Task: estimate the r²SCAN result for SrIr2Zn5 (Immm).
Answer: atomic volume 19.1 Å³ per atom

Task: estimate the r²SCAN result for Ba4Au2In (#65).
Answer: atomic volume 38.5 Å³ per atom

Q: What does r²SCAN give for Am4Se7S (#1)?
A: The atomic volume is 23.9 Å³ per atom.

Q: What does r2SCAN+rVV10 give for SrAl2Cl8 (strontium tetrachloroaluminate) (#142)?
A: The atomic volume is 29.5 Å³ per atom.

Task: estimate the r2SCAN+rVV10 result for C6H6ClN3O2 (Pc).
Answer: atomic volume 9.9 Å³ per atom
As measured, it has a volume of 10.72 Å³/atom (293 K, diffraction).

Task: estimate the r²SCAN result for Ho4Ni2InGe4 (C2/m).
Answer: atomic volume 19.4 Å³ per atom
Experiment gives it a volume of 19.50 Å³/atom (293 K, diffraction).

Q: What does r²SCAN give for CsY(SO4)2 (#147)?
A: The atomic volume is 17.8 Å³ per atom.

Task: estimate the r²SCAN result for CoNi3Al4 (#123).
Answer: atomic volume 11.7 Å³ per atom

Task: estimate the r2SCAN+rVV10 result for C16H22Ce2O14P4 (#2).
Answer: atomic volume 9.9 Å³ per atom

Task: estimate the r²SCAN result for Mg3Rh4Ge (#139).
Answer: atomic volume 14.2 Å³ per atom

Q: What does r²SCAN give for Y3Pt4Al4 (#71)?
A: The atomic volume is 18.9 Å³ per atom.

Task: estimate the r²SCAN result for NiCuSn2 (#51).
Answer: atomic volume 18.1 Å³ per atom